1. YScGaN3 (P3m1, trigonal), ε_biax = -3.6% in the (0001) plane, all other strains zero: hybrid DFT (HSE06) calculated band gap 1.67 eV
2. ordered SnS0.25Se0.75 (Pm, monoclinic): rev-vdW-DF2 hole mass (harmonic mean over directions) 0.299 m_e
3. cuprite Cu2O, (111) in-plane biaxial strain of +1%: PET-MAD-S 1.6 (machine-learned potential) energy relative to the unstrained cell 0.443 meV/atom, mean in-plane stress, positive in tension 0.505 GPa
4. tetragonal SrC2 (I4/mmm), +1.5% uniaxial strain along [110]: DFT (PBEsol) lowest optical phonon at the zone centre (negative if imaginary) 176.6 cm⁻¹
5. Y3AlO6 (R3), -1.2% uniaxial strain along [11-20]: HSE06@PBE calculated smallest direct gap 6.554 eV
6. Sr2SnTiO6 (P4/mmm, tetragonal): DFT (LDA) volume 12.4 Å³ per atom
7. CrN (P63/mmc, hexagonal), lattice parameters set to MoN values: DFT (PBEsol) (remark: doubtful) density of states within about 0.2 eV of the Fermi level 0.920 states/eV per atom
8. β-SiC, -0.5% [001] uniaxial strain: PET-OMAD-S (machine-learned potential) (remark: without LO-TO splitting) top optical phonon 785 cm⁻¹ [experiment: unstrained SiC (3C (zinc blende), F-43m): highest zone-centre phonon = 797.5 cm⁻¹ (292 K, FTIR reflectance)]
9. VS2, atomically thin sheet, uniaxially strained in-plane by +3%, normal to a shortest lattice vector: MS2 largest spin moment on one atom 0.897 μB
10. Sn2SbTaO6 (Amm2, orthorhombic): hybrid DFT (HSE06) calculated band gap 1.94 eV
11. SiO2 (C2/c, monoclinic), -4.5% axial strain along [010] at fixed cross-section: DFT (PBEsol) calculated band gap 5.69 eV [experiment: unstrained SiO2 (amorphous, fused silica): band gap = 9.0 eV (298 K)]
12. Ru2CoPdSi8 (R3m): MACE-MPA-0 (machine-learned potential) elastic constant C44 29.28 GPa
13. tetragonal perovskite BaTiO3, pressurized to 2.5 GPa: rigid-ion Morse (force field) (remark: doubtful) lowest optical phonon at the zone centre (negative if imaginary) 196.4 cm⁻¹
14. ScB2N3 (Fmm2, orthorhombic): r²SCAN+rVV10 density 3.044 g/cm³, mean distance to the nearest neighbour 1.543 Å, lattice constant a 5.786 Å, lattice constant b 8.461 Å, lattice constant c 4.840 Å, mean distance from the Sc site to its 3 nearest neighbours 2.050 Å
15. HfCoRuSi2 (Cmme, orthorhombic): DFT (PBEsol) volume 14.1 Å³ per atom
16. B2 MgAg, pressurized to 8 GPa: DFT (PBEsol) volume 16.2 Å³ per atom [experiment: MgAg (Pm-3m) at ambient pressure: volume = 16.85 Å³/atom (diffraction)]
17. Ba3Ti2ZrO9 (Cmmm, orthorhombic): optB88-vdW (remark: doubtful: it includes the strain energy of another functional's geometry) energy of formation -3.50 eV per atom
18. cubic CsPbF3 (Pm-3m, cubic), (001) in-plane biaxial strain of -1.5%: MACE-MPA-0 (machine-learned potential) (remark: without LO-TO splitting) top optical phonon 181 cm⁻¹
19. zinc blende CdO: hybrid DFT (HSE06) calculated band gap 1.00 eV [experiment: CdO (Fm-3m): optical gap = 2.3 eV (undoped)]
20. SrBiSbO6 (P312, trigonal), pressurized to 10 GPa: PBE+D3 mean electron mass 0.40 electron masses
21. ordered Ba0.75Sr0.25Si2 (Cmmm, orthorhombic): PET-OMAD-S (machine-learned potential) volume 24.0 Å³ per atom
22. TaWCo3Cu (R3m, rhombohedral): EAM (force field) shear modulus (Hill average) 75.36 GPa, Young's modulus (Hill average) 200.9 GPa, elastic constant C11 308.6 GPa, elastic constant C12 149.8 GPa, elastic constant C13 142.7 GPa, elastic constant C33 313.9 GPa
23. ordered Sc0.5In0.5N (P-3m1, trigonal), -1.2% [0001] uniaxial strain: DFT (PBE) lowest optical phonon at the zone centre (negative if imaginary) 75.92 cm⁻¹
24. La3Al3N2O6 (Cm, monoclinic), +2.4% [001] uniaxial strain: DFT (PBEsol) volume 15.1 Å³ per atom